First-principles data

Zr<sub>6</sub>PtBiSb (zirconium platinum bismuth antimonide) (space group P-6) | r²SCAN | volume per atom: 22 A^3/atom
Sn<sub>2</sub>Zn<sub>3</sub>O<sub>5</sub> (tin zinc oxide) (space group R3m) | GGA-PBEsol | volume per atom: 14 A^3/atom
L10 NiFe (space group P4/mmm), ε_[100] = -3%, uniaxial | TPSS | volume per atom: 11 A^3/atom; vs experiment: unstrained NiFe (P4/mmm): volume 11.49 Å³/atom (diffraction)
Mg<sub>2</sub>Si (magnesium silicide) (space group P4/nmm) | PET-OMAD-S (machine-learned potential) | volume per atom: 20 A^3/atom; vs experiment: Mg2Si (Fm-3m): volume 21.22 Å³/atom (diffraction)
CuAgB<sub>2</sub>Se<sub>4</sub> (space group P-1) | HSE | volume per atom: 21 A^3/atom
SrO<sub>2</sub> (strontium oxide) (space group Cmcm), ε_[001] = +1.5%, uniaxial | TM (remark: doubtful: it relaxed to a cell whose proportions differ from the given one's by over 8%) | volume per atom: 17 A^3/atom; vs experiment: unstrained SrO2 (I4/mmm): volume 13.76 Å³/atom (diffraction)
CV<sub>2</sub> (space group P-3m1), ε_[0001] = +3%, uniaxial | GGA-PBEsol | volume per atom: 11 A^3/atom; vs experiment: unstrained CV2 (Pbcn): volume 10.99 Å³/atom (diffraction)
ZrGaAl<sub>2</sub> intermetallic (space group I4/mmm), at a pressure of 15 GPa | HSE | volume per atom: 16 A^3/atom
Cd<sub>4</sub>BeS<sub>4</sub>Se (space group R3m) | GGA-PBEsol | volume per atom: 23 A^3/atom
TiNbRu<sub>3</sub>Al intermetallic (space group Amm2) | optB88-vdW | volume per atom: 15 A^3/atom
WRuIrRh intermetallic (space group F222) | r²SCAN | volume per atom: 14 A^3/atom
ZrRh5 (space group P2/m) | HSEsol | volume per atom: 14 A^3/atom